First-principles data

At the DFT-LDA level, CoBe₅ (F4̄3m) shows a bulk modulus of 164 GPa. According to DFT (PBEsol), Pb2SnS2Se (I4/mmm) has a lowest zone-center optical phonon frequency (negative if imaginary) of 33.24 cm⁻¹. At the HSE06@PBE level, LiBSiO₄ (I4̄) ((001)-plane biaxial strain: +1.6%) shows a calculated smallest valence-to-conduction band gap at the same k-point of 8.845 eV. At the HSE06@PBE level, LiBeP (P4/nmm) shows a calculated smallest valence-to-conduction band gap at the same k-point of 2.310 eV. According to r2SCAN meta-GGA, hcp lanthanum (remark: doubtful) has a DOS within ~0.2 eV of E_F of 1.779 states/eV per atom and a mean Fermi velocity ⟨v_F⟩ of 3.060 10⁵ m/s. At the DFT (PBEsol) level, Ca3GeAs (Pm-3m) shows a formation enthalpy of -0.51 eV atom⁻¹. At the EAM (force field) level, AlAg (I4₁/amd) shows a volume of 16.8 Å³/atom. As measured, AlAg (R-3m) has a volume of 17.18 Å³/atom (diffraction). According to DFT (PBEsol), CuAu-I Ga₀.₅Al₀.₅As has a density of 4.495 g/cm³, a nearest-neighbor distance averaged over all atoms of 2.454 angstrom, a lattice parameter a of 4.010 angstrom, a lattice constant c of 5.663 angstrom and an average distance from the As site to its 4 nearest neighbors of 2.455 angstrom. At the MACE-MPA-0 (machine-learned potential) level, Cu₂BaSe₂ (I4/mmm) ((001)-plane biaxial strain: -1.5%) shows a volume of 22.0 Å³/atom. Experimentally, unstrained Cu2BaSe2 (I4/mmm) has a volume of 21.52 Å³/atom (diffraction). According to r2SCAN meta-GGA, CaZn2P2 (P-3m1) has a direction-averaged hole mass m_h (harmonic mean) of 0.243 mₑ. At the PET-OMat-S+D3(BJ) (machine-learned potential) level, Al₃PAs₂ (P3m1) ((101̄0)-plane biaxial strain: -1%) shows a volume of 21.6 Å³/atom. At the DFT (PBEsol) level, rock-salt BaO (Fm-3m) shows a density of 6.158 g/cm³, a nearest-neighbor distance averaged over all atoms of 2.744 angstrom, a lattice parameter a of 5.489 angstrom and an average distance from the Ba site to its 6 nearest neighbors of 2.744 angstrom. Experiment gives BaO (Fm-3m) a density of 5.992 g/cm³ and a = 5.52 Å (powder, X-ray diffraction). According to DFT (PBEsol), niobium carbide (NbC) (P6̄m2) (lattice parameters set to MoC values) has a product of resistivity and electron mean free path in the ab plane of 6.453 10⁻¹⁶ Ω m² and a ρ_0λ along c of 6.641 10⁻¹⁶ Ω m². At the PET-OMAD-S (machine-learned potential) level, Ru3Ag (P4/mmm) shows a G_VRH of 117.2 GPa, an isotropic Young's modulus in the Voigt–Reuss–Hill (VRH) scheme of 301.8 GPa, a C11 of 430.9 GPa, a C12 of 138.0 GPa, a C13 of 168.5 GPa and a C33 of 329.1 GPa. According to PET-OMat-S (machine-learned potential), β-lithium aluminide (uniaxially strained by -1.5% along [111]) has a ΔE vs. the undeformed cell of 1.337 meV atom⁻¹ and a uniaxial normal stress (compression negative) of -1.858 GPa. At the PBE+D3(BJ) level, rock-salt cadmium oxide (uniaxially strained by +1.6% along [111]) shows a DOS within ~0.2 eV of E_F of 0.041 states/eV per atom.